Computed values

Ta4NiSi (I422); DFT-r2SCAN; EFG tensor eigenvalue V_zz for Ta: -13.0 ×10²¹ V/m²; Ta-site field-gradient asymmetry parameter: 0.07; magnitude of e²qQ/h at the Ta site: 996 MHz; highest Ta NQR frequency: 213 MHz; EFG tensor eigenvalue V_zz for Ni: 3.41 ×10²¹ V/m²; Ni-site field-gradient asymmetry parameter: 0.00
PrPdP (P6_3/mmc); DFT-r2SCAN; absorption cross section per unit volume of a small sphere in water from 400 to 700 nm: 15 μm²/μm³; absorption cross section per unit volume of a small sphere in water from 700 to 1350 nm: 3.2 μm²/μm³
K2LiCrSe4 (Fddd); r²SCAN+rVV10; EFG tensor eigenvalue V_zz for K: 0.89 ×10²¹ V/m²; K-site field-gradient asymmetry parameter: 0.28; magnitude of e²qQ/h at the K site: 1.30 MHz; highest K NQR frequency: 0.659 MHz; EFG tensor eigenvalue V_zz for Li: -0.04 ×10²¹ V/m²; Li-site field-gradient asymmetry parameter: 0.23
C7H5NO5 (P-1); r²SCAN+rVV10; elastic shear modulus: 8.1 GPa; E: 21.3 GPa; Poisson's ratio: 0.31; mass density: 1.79 g/cm³; B: 15.8 GPa; universal anisotropy: 16
MgCoGa4 (Pmma); DFT-r2SCAN; real part of the relative permittivity at 633 nm: 7.4; absorptive part ε_2 of the complex permittivity for 633 nm light: 36
BaPrSn2S6 (Pmc2_1); DFT-r2SCAN; average volume per atom: 24.6 Å^3/atom; vs experiment: volume 24.01 Å³/atom (293 K, diffraction)
Ra2Cd(PO4)(P2O7) (Imm2); DFT-r2SCAN; valence band effective density of states N_v at 300 K: 4.1e+20 per cm³; separation of the two highest valence bands in the VBM spin channel: 0.00 eV; E_VBM − E_VBM(opposite spin): 0.07 eV
lithium niobate (R3m); DFT-r2SCAN; DOS effective mass m_d* of the conduction band: 3.2 mₑ; CB effective density of states at 300 K: 1.5e+20 per cm³; E_CB2 − E_CB1: 0.00 eV; valence-band hole effective mass: 1.8 mₑ; m*_DOS,h: 1.8 mₑ; valence band effective density of states N_v at 300 K: 6.1e+19 per cm³
Na2PbP4O12 (P4/nbm); DFT-r2SCAN; EFG tensor eigenvalue V_zz for Na: 1.73 ×10²¹ V/m²; Na-site field-gradient asymmetry parameter: 0.86; magnitude of e²qQ/h at the Na site: 4.36 MHz; highest Na NQR frequency: 2.43 MHz; EFG tensor eigenvalue V_zz for Pb: 1.80 ×10²¹ V/m²; Pb-site field-gradient asymmetry parameter: 0.00
Sc4NiPd2 (R-3m); DFT-r2SCAN; unscreened plasma energy of the conduction electrons: 3.61 eV; lowest bare plasma energy over all polarisations: 3.39 eV; lowest bulk plasmon energy: 11.54 eV; localised surface plasmon Q factor (−ε_1/ε_2) for 633 nm light: 0.37; total solar absorptance of an opaque surface: 44 %; VLT (10 nm film): 46 %
Ni9Ga2Sn (P4/mmm); DFT-r2SCAN; E_form: -0.22 eV/atom
ScTiAg4 (P4/mmm); DFT-r2SCAN; E_form: -0.12 eV/atom